How well do first-principles methods describe K3V(O2)4 (I-42m)?

Highest zone-center phonon (calculated without LO-TO splitting): measured: 888 cm⁻¹ (powder, room-temperature Raman) | calculated: r²SCAN 965 cm⁻¹; r2SCAN+rVV10 966 cm⁻¹
Lattice constant a: measured: 6.686 Å (powder diffraction); 6.694 Å (powder X-ray diffraction) | calculated: r²SCAN 6.703 Å
Lattice constant c: measured: 7.73 Å (powder X-ray diffraction); 7.708 Å (powder diffraction) | calculated: r²SCAN 7.592 Å